La1 Si8 Zr7 (Cm, #8) | PET-OMAD-S (machine-learned potential) | lowest zone-center optical phonon frequency (negative if imaginary) 123.9 cm-1
C1 N4 Si2 (Aea2, #41), uniaxial [010] strain of +1% | HSE | computed Eg 5.78 eV
Al1 Ga2 (I4/mmm, #139) | BEEF-vdW | density of states N(E) averaged over approximately EF ± 0.2 eV 0.394 states/eV per atom | Fermi velocity averaged over the Fermi surface 11.91 10⁵ m/s
Ir3 Sc2 Ti2 (R-3m, #166) | r²SCAN | computed Eg 0.00 eV
YPdAu4 (F-43m) | SevenNet-0 (machine-learned potential) | lowest zone-center optical phonon frequency (negative if imaginary) -35.32 cm-1
ordered Sr0.5Ca0.5Se2 (P4/nbm, #125) | evGW0@PBEsol | computed Eg^dir 2.569 eV | 50th-percentile optical transition energy 6.510 eV
RbZnCoH6 (P312) | GGA-PBEsol | lowest zone-center optical phonon frequency (negative if imaginary) 60.75 cm-1 | mean high-frequency relative permittivity 4.362 | zero-frequency electronic refractive index (directional average) 2.089
C1 I2 Se4 (Pna2_1, #33) | DD-r²SCANH | computed Eg 2.45 eV
C4H12Br4FeP (F-43m, #216) | r²SCAN | maximum local spin moment 3.837 Bohr magnetons
anti-CdI2-type Ti2O (P-3m1, #164) | LDA+U | density of states N(E) averaged over approximately EF ± 0.2 eV 0.359 states/eV per atom | Fermi velocity averaged over the Fermi surface 3.782 10⁵ m/s
Al2 Co1 Pd6 (Fmmm, #69) | GGA-PBEsol | volume per atom 13.9 Å3/atom
Cd1 Fe2 Mn1 (P4/mmm, #123) | GGA-PBEsol | volume per atom 13.7 Å3/atom
Co2 Fe5 Ge1 (I4/mmm, #139) | SevenNet-0 (machine-learned potential) | volume per atom 11.0 Å3/atom
Co1 O6 Sr2 V1 (Fm-3m, #225) | r²SCAN | formation energy per atom -2.62 eV per atom
α-GeSe | HSE | computed Eg^dir 1.405 eV [measured: smallest direct gap 1.15 eV (single crystal, room-temperature absorption)]
As4 Ta3 W1 (P-1, #2) | MACE-MPA-0 (machine-learned potential) | bulk modulus B0 181 GPa
Hf1 Se2 (P4_2/nmc, #137) | r²SCAN+rVV10 | me* 0.45 mₑ
Cd2ZnC10N4O8H14Cl4 (P-1) | BEEF-vdW | formation energy per atom -0.64 eV per atom
Pt2 S6 Zr1 (C2/m, #12), uniaxial [010] strain of -1.5% | r²SCAN+D3(BJ) | E_strain 2.420 meV atom⁻¹ | uniaxial normal stress (compression negative) -2.544 GPa
Hg3Zn3S2Se4 (Cm) | MACE-MPA-0 (machine-learned potential) | formation energy per atom -0.44 eV per atom
Ag1 Bi1 S2 (P4mm, #99) | GGA-PBEsol | volume per atom 22.1 Å3/atom [measured: Ag1 Bi1 S2 (P-3m1): volume 22.79 Å³/atom (diffraction)]
Ba3 Ca1 Hf2 O8 (P-3m1, #164) | HSE | a 6.145 Å | lattice parameter c 7.690 Å | calculated density 6.187 g/cm3 | mean nearest-neighbor separation 2.093 Å
Cd1 Hg1 Mg1 Te4 Zn1 (Pmm2, #25) | AM05 | volume per atom 32.9 Å3/atom
B1 Pt1 (I4_1/amd, #141) | HSE | formation energy per atom 0.07 eV per atom